| Compound | Method | Volume [Å³ per atom] | experiment |
|---|---|---|---|
| zincblende MnO | HSE06 | 13.7 | MnO (Fm-3m): volume 11.02 Å³/atom (diffraction) |